When AuSbH4 (Cmmm) (at 4.5 GPa) is calculated with PBE+D3(BJ), the length of lattice vector a is 6.160 Å, the lattice constant b is 6.440 Å, the cell length c is 3.249 Å, the density ρ is 8.317 g/cm^3, the mean distance to the closest neighbouring atom is 1.874 Å and the ⟨dNN⟩ (Sb site, 6-fold coordination) is 2.121 Å.

We ran PBE+SOC on L10 AuCu (+0.5% biaxial strain in the (001) plane) and found that its electronic DOS in a window of about ±0.2 eV centered on the Fermi energy is 0.303 states/eV per atom.

Measurements on InP (F-43m) find a volume of 25.03 Å³/atom (diffraction). We ran GGA-PBEsol on wurtzite InP (P63mc) and found that its cell volume per atom is 25.3 Å³ per atom.

We ran HSE on a 2D form of As (+2% uniaxial strain in its plane, at right angles to a shortest lattice vector) and found that its ionization potential (IP) is 4.42 eV.

We ran optB88-vdW on In4PAs2Sb (Amm2) (+4.5% shear strain between [001] and [100]) and found that its strain energy per atom is 5.623 meV per atom and its shear stress σs is 1.310 GPa.

We ran r²SCAN on ScBiO4 (I-4) and found that its formation energy is -1.74 eV atom⁻¹.

We ran r²SCAN+D3(BJ) on TaNbW2Se8 (P-6m2) (-1% uniaxial strain along [11-20]) and found that its cell volume per atom is 21.2 Å³ per atom.

When ordered WSe1.5S0.5 (Cm) (+3% biaxial strain in the (100) plane) is calculated with PET-OMat-S+D3(BJ) (machine-learned potential), the strain energy per atom is 24.00 meV per atom and the mean in-plane stress σ∥ (positive = tensile) is 6.391 GPa.

When NbMoN2 (P63/mmc) is calculated with GGA-PBE, the cell volume per atom is 10.4 Å³ per atom.

We ran DFT-LDA on Mg3CO (Cmme) and found that its theoretical electronic band gap is 0.00 eV.

When ordered Sn0.5Ge0.5Se (Pm) is calculated with PBEsol0 (remark: doubtful: the step to a band edge, which was taken from another method's bands, may not hold here), the theoretical electronic band gap is 0.82 eV.

When Si (Fd-3m) is measured, the volume is 20.02 Å³/atom (298 K, diffraction). When β-tin Si (I41/amd) is calculated with WC, the cell volume per atom is 15.2 Å³ per atom.

We ran GGA-PBEsol on L10 VIr (P4/mmm) (+0.75% biaxial strain in the (001) plane) and found that its perpendicular strain ε⊥ along the (001) normal is -0.766 %.

When a 2D form of ordered Sb2S1.5Te1.5 (+0.5% biaxial strain in its plane) is calculated with PBE+D3(BJ) (remark: doubtful), the EA is 5.06 eV.

We ran GGA-PBE on InGaO3 (Cm) (+0.75% shear strain between [010] and [100]) (remark: doubtful) and found that its hole effective mass (harmonic mean over directions) is 2.598 m_0.

In the lab, unstrained VPd3 (I4/mmm) shows a volume of 14.34 Å³/atom (diffraction). We ran GGA-PBEsol on D022 VPd3 (I4/mmm) (+2.4% biaxial strain in the (001) plane) and found that its cell volume per atom is 14.3 Å³ per atom.

When SnPbSi6 (P-42m) is calculated with GGA-PBEsol (remark: without LO-TO splitting), the highest optical phonon frequency at Γ is 453 cm⁻¹.

When chalcopyrite CdSiAs2 is calculated with r²SCAN, the electron effective mass m* is 0.08 m_0.

When Y4AlGaN6 (Cm) is calculated with HSE03, the theoretical electronic band gap is 2.61 eV.

In experiments on SnO2 (rutile, P42/mnm), the band gap is 3.54 eV (298 K, direct). We ran HSE06@PBE on SnO2 (R32) and found that its theoretical min. direct gap is 3.725 eV.

When In2GaP2Sb (I4mm) is calculated with PET-MAD-S 1.6 (machine-learned potential), the lowest optical-branch frequency at the BZ center (negative for an imaginary mode) is -173.0 cm⁻¹.

Experiment gives unstrained YN (Fm-3m) a volume of 14.65 Å³/atom (diffraction). When rock-salt YN (Fm-3m) (-0.8% uniaxial strain along [110]) is calculated with PET-OMat-S+D3(BJ) (machine-learned potential), the cell volume per atom is 14.3 Å³ per atom.

When Ru3Si (Fm-3m) is calculated with PET-OMat-S (machine-learned potential), the cell volume per atom is 13.7 Å³ per atom.

When Gd2TiN3 (Immm) (+1% biaxial strain in the (100) plane) is calculated with SevenNet-0 (machine-learned potential), the strain energy per atom is 2.611 meV per atom and the mean in-plane stress σ∥ (positive = tensile) is 3.091 GPa.

We ran AM05 on zinc-blende SiC and found that its energy difference ΔE with respect to the R3m phase is 0.67 meV per atom.

We ran MACE-MPA-0 (machine-learned potential) on Zr2TiSiO8 (Cmmm) (remark: without LO-TO splitting) and found that its highest optical phonon frequency at Γ is 771 cm⁻¹.

We ran PET-OMat-S (machine-learned potential) on TiMo3Co8 (P-4m2) (+1% biaxial strain in the (001) plane) and found that its cell volume per atom is 12.2 Å³ per atom.

When NaCrSe2 (R-3m) (+3% shear strain between [0001] and [1-100]) is calculated with GGA-PBEsol, the mean distance to the closest neighbouring atom is 2.612 Å, the distance from sodium to the closest atom in its first coordination shell is 2.889 Å and the longest Na–X distance (X = first-shell neighbor) is 2.988 Å.

When Ti2PtPdSi4 (Pm) (at 7.5 GPa) is calculated with r²SCAN, the electronic DOS in a window of about ±0.2 eV centered on the Fermi energy is 0.352 states/eV per atom.

When Al2Re (P-3m1) is calculated with SevenNet-l3i5 (machine-learned potential) (remark: without LO-TO splitting), the highest optical phonon frequency at Γ is 377 cm⁻¹.

As measured, unstrained SrSi2 (I41/amd) has a volume of 22.63 Å³/atom (diffraction). We ran RPBE on tetragonal SrSi2 (+1.5% biaxial strain in the (110) plane) and found that its cell volume per atom is 24.4 Å³ per atom.

We ran PET-OMat-S (machine-learned potential) on Nb2MoGeSi5 (Cm) and found that its formation energy is -0.40 eV atom⁻¹.